formula; space group; system; lab value; theory; electron-phonon coupling constant λ; electrons' mean free path at 300 K [nm]
cubic BaAl₂; Fd3̄m, #227; -; -; r2SCAN; 0.668; 5.081
cubic YScZnIn; F4̄3m, #216; on the lattice of YScAgIn; -; PBEsol; 0.250; 4.967
orthorhombic Ta₂NbGe₆; C222, #21; -; -; r2SCAN; 0.655; 4.550
monoclinic Ag₂CuAl; P2/m, #10; -; -; r2SCAN; 0.350; 14.97
Ta3Ag; Cmmm; -; -; r2SCAN; 0.602; 5.016
Ta2WMoC2; Pm; -; -; r2SCAN; 0.397; 7.735
cubic InNiSn; F4̄3m, #216; -; -; r2SCAN; 0.268; 17.87
orthorhombic Sr₂Pt₂Cd; Immm, #71; -; -; r2SCAN; 0.286; 12.04
W2Ru3Ir3; Amm2; -; -; r2SCAN; 0.264; 13.07
orthorhombic TiW; Amm2, #38; -; -; PBEsol; 0.611; 3.393
orthorhombic Sc₃Ru₂Au; Cmmm, #65; -; -; r2SCAN; 0.092; 34.76
orthorhombic TaRu; Pnma, #62; -; -; PBEsol; 0.863; 2.442
WRu2Li; Fm-3m; on the lattice of WRu2Zn; -; PBEsol; 0.622; 3.964
cubic NbTa₂Mo; F4̄3m, #216; on the lattice of NbW2Mo; -; r2SCAN; 0.635; 6.189
ZrCuAl2; Cmcm; -; -; r2SCAN; 0.621; 3.075
orthorhombic OsB2; Pmmn; -2% biaxial strain in the (001) plane; unstrained OsB2 (orthorhombic, Pmmn): electron–phonon coupling constant 0.41 (ceramic, by McMillan's formula, heat capacity and Tc); r2SCAN; 0.428; 8.332